Task: estimate the r2SCAN+D3(BJ) result for Se substituting for Cl (next to 2 Zn) in MgZnCl4 (space group P-4m2) (12.5% Se).
Answer: lattice constant a 3.768 Å, lattice constant c 10.66 Å, mean distance from the doped site to its 2 nearest neighbours 2.397 Å and change in volume per atom 2.790 %

Q: What does HSE06@PBE give for the (010) surface of Li2TaNbO6 (space group Amm2) (13.3 Å film)?
A: The ionization potential is 8.8 eV.

Task: estimate the MACE-MPA-0 (machine-learned potential) result for Al_Ga in chalcopyrite silver gallium telluride (1-in-8 replacement).
Answer: substitution energy -0.3 eV

Task: estimate the PBE+D3(BJ) result for a free-standing 2D crystal of MoSeTe (space group Pm) (N = 2 layers).
Answer: cleavage energy 0.5 J/m²

Q: What does PET-MAD-S 1.6 (machine-learned potential) give for GaAl4P3As2 (space group Imm2)?
A: The lowest optical phonon at the zone centre (negative if imaginary) is 83.24 cm⁻¹.

Q: What does DFT (PBE) give for Ga substituting for Al (site 2 of 3) in MoAl2 (space group Cmmm) (1 in 36)?
A: The substitution energy is 0.3 eV.

Q: What does r2SCAN meta-GGA give for ordered Hg0.8Zn0.2Te (space group R3m)?
A: The lattice constant a is 4.585 Å, the lattice constant c is 56.24 Å, the density is 7.325 g/cm³, the mean distance to the nearest neighbour is 2.787 Å and the shortest distance between two atoms is 2.653 Å.

Task: estimate the PBE+D3(BJ) result for S_Cl in scandium chloride (space group R-3) (biaxial ε_∥ = +1.5% on (0001), doping level 1/24).
Answer: calculated widest gap near the Fermi level 2.282 eV and calculated gap between filled and empty levels 0.802 eV

Q: What does PET-OMAD-S (machine-learned potential) give for In4AsPSb2 (space group Pm)?
A: The volume is 31 Å³ per atom.

Task: estimate the DFT (PBEsol) result for Mo substituting for Hf (site 5 of 5) in Hf7TiC4N4 (space group Pmm2) (1 in 14).
Answer: density of states within about 0.4 eV of the Fermi level 0.257 states/eV per atom

Q: What does EAM (force field) give for the (0001) dhcp cobalt surface (6.1 Å thick)?
A: The surface energy is 2.4 J/m².
In the lab, Co (Fm-3m) shows a mean surface energy of 2.282 J/m² (high temperature, near melting point).

Q: What does PET-OMAD-S (machine-learned potential) give for Sc2YInAl2N6 (space group P1)?
A: The volume is 13 Å³ per atom.

Q: What does HSE06@PBE give for GeSiN2O (space group P21)?
A: The calculated band gap is 5.4 eV.

Q: What does AM05 give for Ba2LaNbO6 (space group C2/m) (remark: doubtful: it includes the strain energy of another functional's geometry)?
A: The energy of formation is -3.1 eV per atom.

Task: estimate the DFT (PBEsol) result for jadeite (NaAlSi2O6) (space group C2/c).
Answer: volume 10 Å³ per atom
As measured, NaAlSi2O6 (C2/c) has a volume of 10.04 Å³/atom (204 K, diffraction).

Task: estimate the PW91 result for the (001) surface of W2MoSi6 (space group C222) (19.8 Å film).
Answer: work function 4.2 eV